In the lab, NbPS (Immm) shows a = 3.438, b = 4.725, c = 11.88 Å (diffraction, on the paper's own axes) and a density of 5.29 g/cm³ (powder). Within PBE, NbPS (space group Immm, no. 71) is found to have a cell parameter a of 3.458 Å, a b-axis length of 4.724 Å, a unit-cell parameter c of 11.99 Å, a volumetric mass density of 5.290 g/cm^3, a mean nearest-neighbour (NN) spacing of 2.477 Å and a shortest interatomic contact of 2.247 Å.

A Lu dopant on a La site (Lu_La) in LaMn2Li3 (space group P6/mmm, no. 191) (1 in 6) was studied in PBEsol, where its cell parameter a equals 5.155 Å, its unit-cell parameter c equals 4.838 Å, its average bond length at the dopant site (6 nearest neighbors) equals 2.922 Å and its lattice volume change on a per-atom basis equals -1.546 %.

Experimentally, InSb (F-43m) has a = 6.48 Å (cubic). Within LDA, zinc-blende InSb is found to have a cell parameter a of 6.443 Å.

Within r2SCAN, an Ag dopant on a Ni site (Ag_Ni) (site 2 of 3) in Ni3PtSi4 (space group Pm, no. 6) (1 in 12) is found to have a cell parameter a of 5.261 Å, a b-axis length of 3.449 Å, a unit-cell parameter c of 5.748 Å, an average bond length at the dopant site (10 nearest neighbors) of 2.597 Å and a lattice volume change on a per-atom basis of 2.475 %.

Within PBEsol, a Mo dopant on a Fe site (Mo_Fe) in FeNi3B4 (space group Pm, no. 6) (1 in 4) is found to have a cell parameter a of 3.950 Å, a b-axis length of 2.971 Å, a unit-cell parameter c of 5.725 Å, an average bond length at the dopant site (7 nearest neighbors) of 2.202 Å and a lattice volume change on a per-atom basis of 2.507 %.

CdZnSnO4 (space group Imma, no. 74) was studied in PBEsol, where its cell parameter a equals 6.171 Å, its b-axis length equals 6.414 Å and its unit-cell parameter c equals 9.070 Å.

When HfO2 (phase not stated) is measured, the density is 10.2 g/cm³. Within PBEsol, anatase HfO2 is found to have a cell parameter a of 3.987 Å, a unit-cell parameter c of 10.51 Å, a volumetric mass density of 8.372 g/cm^3, a mean nearest-neighbour (NN) spacing of 2.056 Å and a shortest interatomic contact of 2.056 Å.

In the lab, AlN (F-43m) shows a = 4.38 Å (zincblende). In the lab, AlN (wurtzite, P63mc) shows a density of 3.3 g/cm³ (298 K). Within r2SCAN, zinc-blende AlN is found to have a cell parameter a of 4.367 Å, a volumetric mass density of 3.269 g/cm^3, a mean nearest-neighbour (NN) spacing of 1.891 Å and a shortest interatomic contact of 1.891 Å.

HfZr (space group P-6m2) was studied in PBEsol, where its cell parameter a equals 3.174 Å, its unit-cell parameter c equals 5.055 Å, its volumetric mass density equals 10.16 g/cm^3, its mean nearest-neighbour (NN) spacing equals 3.122 Å and its shortest interatomic contact equals 3.122 Å.

Within PBEsol, a Sb dopant on a Mo site (Sb_Mo) in TiMoN2 (space group P-6m2, no. 187) (25% Sb) is found to have a cell parameter a of 2.892 Å, a unit-cell parameter c of 5.544 Å, an average bond length at the dopant site (6 nearest neighbors) of 2.287 Å and a lattice volume change on a per-atom basis of 4.244 %.

A Si dopant on a B site (Si_B) in AlBN2 (space group P3m1, no. 156) (1 in 9) was studied in PBEsol, where its cell parameter a equals 2.870 Å, its unit-cell parameter c equals 4.711 Å, its mean dopant–nearest-neighbour distance equals 1.775 Å and its lattice volume change on a per-atom basis equals 2.363 %.

Within r2SCAN, a Pb dopant on an In site (Pb_In) in ordered Sc0.8In0.2N (space group I4/mmm, no. 139) (1 in 5) is found to have a cell parameter a of 3.215 Å, a unit-cell parameter c of 22.84 Å, an average bond length at the dopant site (6 nearest neighbors) of 2.320 Å and a lattice volume change on a per-atom basis of 0.632 %.

Within r2SCAN, a La dopant on a Th site (La_Th) in ThTiB4 (space group Cmmm, no. 65) (1 in 4) is found to have a cell parameter a of 7.604 Å, a b-axis length of 9.735 Å, a unit-cell parameter c of 3.726 Å, an average bond length at the dopant site (18 nearest neighbors) of 2.937 Å and a lattice volume change on a per-atom basis of 0.560 %.

Within PBE, a Zr dopant on a Nb site (Zr_Nb) in NbVN2 (space group P-6m2, no. 187) (25% Zr) is found to have a cell parameter a of 2.886 Å, a unit-cell parameter c of 5.553 Å, an average bond length at the dopant site (6 nearest neighbors) of 2.258 Å and a lattice volume change on a per-atom basis of 1.796 %.

Within PBEsol, HfGeO4 (space group Cmmm, no. 65) (under -0.8% of biaxial strain in the (010) plane (on the ordered crystal's own axes)) is found to have a cell parameter a of 6.447 Å, a b-axis length of 6.667 Å and a unit-cell parameter c of 3.019 Å.

Experimentally, CdS (P63mc) has a = 4.136, c = 6.713 Å (hexagonal) and a density of 4.82 g/cm³ (greenockite, hexagonal). Within PBEsol, hexagonal CdS is found to have a cell parameter a of 4.131 Å, a unit-cell parameter c of 6.722 Å, a volumetric mass density of 4.829 g/cm^3, a mean nearest-neighbour (NN) spacing of 2.525 Å and a shortest interatomic contact of 2.525 Å.